DFT results

Compound  Symmetry  Case  Functional  Remark  Result  observed
Co4 Sb1 Sc5  P4/mmm  alternating spin-up and spin-down (110) planes  MS-PBEl  doubtful: it includes the strain energy of another functional's geometry  total energy with respect to the ferromagnetically initialised solution 69.43 meV per Co atom  -
KTlO  C2/m  -  WC  -  orientationally averaged effective hole mass (harmonic average) 1.530 mₑ  -
Ba1 O6 Ru2 Sr1  Imm2  -  GGA-PBEsol  -  volume per atom 12 Å^3/atom  -
Fe7 In1 N2  Fm-3m  +1.5% (001) biaxial strain, out-of-plane dimension fixed  GGA-PBEsol  doubtful  net spin moment 1.4 μB/atom  -
Cd1 O8 Sr1 W2  I-4  -  r²SCAN  -  volume per atom 14 Å^3/atom  -
La1 Pd1 Si2  Cmcm  ε_biax = +2.25% in the (001) plane  r²SCAN  -  distance from silicon to the furthest atom in its first coordination sphere 2.519 Å; out-of-plane strain normal to (001) -1.920 %  -
Li2 Pt3 Ti1  Cmmm  -  PET-OMAD-S (machine-learned potential)  without LO-TO splitting  highest optical phonon frequency at Γ 466 1/cm  -
Hf1 Pt1 S2 Se2  Cm  at the lattice parameters of HfSnS2Se2  HSE12s  -  calculated minimum direct energy gap 1.464 eV  -
Fe1 Mg5 Ni2 O8  P4/mmm  -  r²SCAN+rVV10  not the ground state  ΔEf -2.3 eV atom⁻¹  -
Al3 Co4 Si1  P4/mmm  -  LDA  without LO-TO splitting  highest optical phonon frequency at Γ 422 1/cm  -
zirconium disulfide  -  sheet  LDA  -  IP 6.5 eV  -
Ba1 Se4 Sn2 Sr1  P2/m  -  GGA-PBEsol  doubtful  orientationally averaged effective hole mass (harmonic average) 0.288 mₑ  -
S6 Se1 Te1 Zn8  Pm  -  r²SCAN  -  threshold energy for strong absorption (10 per micrometer) 3.871 eV; reflectivity at 589 nm 19.83 %; real part of the complex refractive index at 589 nm 2.605; Im(ñ) at 589 nm 0.001; real part of the complex refractive index at 193 nm 2.595; Im(ñ) at 193 nm 2.002  -
9R-zinc sulphide  -  -  r²SCAN  -  calculated VBM–CBM gap 2.8 eV  ZnS (cubic, F-43m): band gap = 3.68 eV (298 K)
RuO4  C2/c  -  PET-OMAD-S+D3(BJ) (machine-learned potential)  -  volume per atom 15 Å^3/atom  -
blue gold (AuIn2)  -  ε_[111] = +0.75%, uniaxial  PET-MAD-S 1.6 (machine-learned potential)  -  volume per atom 24 Å^3/atom  unstrained AuIn2 (Fm-3m): volume = 22.91 Å³/atom (diffraction)